DFT results

Crystal	measured	Method	Average DOS within approximately ±0.4 eV of the Fermi level [states/eV per atom]	Degree of spin polarisation around EF [%]	Maximum local spin moment [μ_B]
cubic spinel CuRh2O4	CuRh2O4 (I41/amd): ordered moment = 0.56 μB (for Cu, reduced by quantum fluctuations, at 4 K, by neutron diffraction, on a powder)	WC	0.912	-12.22	0.151